DFT results

1. V₃Co₂Pt (space group P4/mmm): MS-PBEl heat of formation -0.32 eV per atom
2. AgCuCdSiS₄ (space group I4̄): GAM average volume per atom 22.0 Å³ per atom
3. CdLa₂MnO₆ (space group R3), ordered R3 structure with 57% unlike-atom pairs: HSE06 largest local spin magnetic moment μ_spin 2.775 μB, E − E(R3̄ ordering) 61.69 meV/atom
4. PdCu₄ (space group P4₂/m), under biaxial strain of +1.2% in the (001) plane: PBEsol average volume per atom 12.1 Å³ per atom; vs experimental value: unstrained PdCu4 (P42/m): volume 12.44 Å³/atom (diffraction)
5. HfTi3O8 (space group Immm), +1.6% uniaxial strain along [100]: r2SCAN average volume per atom 11.0 Å³ per atom
6. NbCu₇ (space group Fm3̄m): r2SCAN magnetic moment per atom 0.23 Bohr magnetons per atom
7. CdHfN₂ (space group I4₁/amd): HSE06 calculated E_g 1.61 eV
8. KRbNaHoF₆ (space group P4/nmm): PBEsol+SOC largest local spin magnetic moment μ_spin 3.746 μB, largest magnitude of the atomic orbital moment μ_L 3.185 μB, E − E(F4̄3m ordering) 49.74 meV/atom
9. Ta₃Cr₂Mo₄ (space group P3̄m1), +0.75% [11̄00] uniaxial strain: PBEsol electronic DOS in a window of about ±0.2 eV centered on the Fermi energy 0.581 states/eV per atom, strain-induced change in total energy 0.586 meV/atom, σ (uniaxial, tension positive) 1.681 GPa
10. PtNO₂F₆ (space group Cmmm), ε = +1.6% along [010], all other strain components zero: rev-vdW-DF2 magnetic moment per atom 0.10 Bohr magnetons per atom
11. CaMoO₄ (space group I4₁/a), P = 16 GPa: GLLB-SC calculated E_g 5.58 eV; vs experimental value: CaMoO4 (tetragonal scheelite, I41/a) at ambient pressure: band gap 3.79 eV (powder, UV-vis diffuse reflectance)
12. PuB₁₂ (space group Fm3̄m), +1% [001] uniaxial strain: r2SCAN electronic DOS in a window of about ±0.4 eV centered on the Fermi energy 0.158 states/eV per atom, spin polarization ratio near the Fermi energy 20.01 %, largest local spin magnetic moment μ_spin 4.519 μB, strain-induced change in total energy 1.000 meV/atom, σ (uniaxial, tension positive) 4.191 GPa